{"formula": "Cd2Zn2S3Se", "sg": "Pm", "xc": "DFT-r2SCAN", "calculated largest gap near E_F [eV]": 1.700, "calculated highest occupied to lowest unoccupied eigenvalue gap [eV]": 1.700}
{"formula": "γ-lithium aluminate", "case": "neutral interstitial oxygen, 32-atom cell", "xc": "DFT-PBEsol", "calculated largest gap near E_F [eV]": 3.876, "calculated highest occupied to lowest unoccupied eigenvalue gap [eV]": 3.876}
{"formula": "ferroelectric lithium tantalate", "case": "substitutional nitrogen impurity at the oxygen site, 8.33% N", "xc": "HSE06@PBE", "calculated largest gap near E_F [eV]": 1.973, "calculated highest occupied to lowest unoccupied eigenvalue gap [eV]": 1.498, "M_tot per cell [Bohr magnetons]": 1, "highest spin moment of any atom [Bohr magnetons]": 0.267, "measured": "undoped LiTaO3 (R3c): band gap 4.7 eV"}
{"formula": "germanium dioxide (GeO2)", "sg": "C2", "case": "substitutional antimony impurity at the germanium site (site 2 of 3), 1 in 8", "xc": "HSE06@PBE", "calculated largest gap near E_F [eV]": 1.972, "calculated highest occupied to lowest unoccupied eigenvalue gap [eV]": 1.565, "M_tot per cell [Bohr magnetons]": 1, "highest spin moment of any atom [Bohr magnetons]": 0.186, "measured": "undoped GeO2 (rutile, P42/mnm): band gap 4.68 eV (10 K, optical absorption)"}
{"formula": "W2MoS4Se2", "case": "neutral sulfur vacancy defect (site 2 of 4) in a sheet, 27-atom cell", "xc": "DFT-PBE", "calculated largest gap near E_F [eV]": 1.194, "calculated highest occupied to lowest unoccupied eigenvalue gap [eV]": 1.194}
{"formula": "β-germanium nitride", "case": "neutral germanium vacancy defect, 28-atom cell", "xc": "DFT-PBE", "calculated largest gap near E_F [eV]": 1.185, "calculated highest occupied to lowest unoccupied eigenvalue gap [eV]": 0.000}
{"formula": "barium titanium platinum oxide Ba4Ti2PtO10", "sg": "Cmce", "case": "neutral hydrogen in an interstitial position, 34-atom cell", "xc": "DFT-PBEsol", "calculated largest gap near E_F [eV]": 0.581, "calculated highest occupied to lowest unoccupied eigenvalue gap [eV]": 0.581}
{"formula": "Cd5S3Se2", "sg": "I-4m2", "case": "substitutional silver impurity at the cadmium site (next to 2 S and 2 Se), 20% Ag", "xc": "PBEsol+D3", "calculated largest gap near E_F [eV]": 0.650, "calculated highest occupied to lowest unoccupied eigenvalue gap [eV]": 0.000}